formula & space group & system & functional & remark & result & measured \\
\hline
rhombohedral Nb$_{2}$Co$_{3}$Ag & R-3m & uniaxially strained by -1% along [1-100] & PBE & - & N(E) within ~0.2 eV of E$_{F}$ 1.552 states/eV per atom; spin polarization near E$_{F}$ -19.24 %; maximum local spin moment 1.347 μB; strain energy 0.919 meV/atom; tension-positive uniaxial stress -1.995 GPa & - \\
stannite copper manganese tin sulfide & - & +0.75% biaxial strain parallel to (001) & PBEsol & - & N(E) within ~0.2 eV of E$_{F}$ 0.155 states/eV per atom; spin polarization near E$_{F}$ 20.95 %; maximum local spin moment 3.902 μB; strain energy 0.488 meV/atom; mean in-plane normal stress in the tension-positive convention 0.579 GPa & unstrained Cu2MnSnS4 (I-42m): ordered moment 4.28 μB (single crystal, for Mn, 2 K, single-crystal neutron diffraction) \\
cubic CdSe (cadmium selenide) & Fm-3m & +3.6% strain along [111], no Poisson relaxation & SCAN & doubtful & N(E) within ~0.2 eV of E$_{F}$ 0.091 states/eV per atom & - \\
monoclinic VTiSSe$_{3}$ & Pm & - & PBE+D3(BJ) & - & N(E) within ~0.2 eV of E$_{F}$ 0.523 states/eV per atom; spin polarization near E$_{F}$ 42.77 %; maximum local spin moment 0.910 μB & - \\
trigonal Zr$_{2}$InS$_{3}$ & P-3m1 & fixed Zr$_{2}$InSe$_{3}$ cell & LDA & doubtful: it relaxed to a cell whose proportions differ from the given one's by over 8% & N(E) within ~0.2 eV of E$_{F}$ 0.551 states/eV per atom & - \\
cubic Cs$_{2}$CuF$_{6}$ & Fm-3m & uniaxially strained by -2% along [111] & PBE & - & N(E) within ~0.2 eV of E$_{F}$ 0.603 states/eV per atom; spin polarization near E$_{F}$ 99.99 %; maximum local spin moment 0.482 μB; strain energy 0.719 meV/atom; tension-positive uniaxial stress -0.324 GPa & - \\
cubic Nb$_{3}$Sn (triniobium tin) & Pm-3m & at 6 gigapascals & r²SCAN & - & N(E) within ~0.2 eV of E$_{F}$ 0.918 states/eV per atom; mean Fermi velocity ⟨v$_{F}$⟩ 3.152 10⁵ m/s & - \\
LaNiIn2 & Cmmm & +2.25% shear strain between [001] and [100] & PBEsol & - & N(E) within ~0.2 eV of E$_{F}$ 0.708 states/eV per atom; strain energy 1.070 meV/atom; τ$_{shear}$ 0.660 GPa & - \\
cubic Li$_{2}$AgSn & Fm-3m & - & RPBE & - & N(E) within ~0.2 eV of E$_{F}$ 0.306 states/eV per atom; mean Fermi velocity ⟨v$_{F}$⟩ 10.24 10⁵ m/s; G$_{Hill}$ 19.04 GPa; E$_{VRH}$ 49.01 GPa; C$_{11}$ 46.42 GPa; C$_{12}$ 34.37 GPa & - \\
trigonal Li$_{2}$CuN & P3m1 & uniaxially strained by +3% along [11-20] & PBEsol & - & N(E) within ~0.2 eV of E$_{F}$ 0.098 states/eV per atom; strain energy 2.389 meV/atom; tension-positive uniaxial stress 2.703 GPa & - \\
hexagonal NbWS$_{2}$Se$_{2}$ & P-6m2 & uniaxially strained by +1.5% along [0001] & PBE+D3(BJ) & - & N(E) within ~0.2 eV of E$_{F}$ 0.479 states/eV per atom; strain energy 0.641 meV/atom; tension-positive uniaxial stress 0.881 GPa & - \\
PbCo2ZrO6 & P4/mmm & on the lattice of BaCo2ZrO6 & PBE+U & doubtful & N(E) within ~0.2 eV of E$_{F}$ 0.122 states/eV per atom; spin polarization near E$_{F}$ 97.71 %; maximum local spin moment 1.999 μB & - \\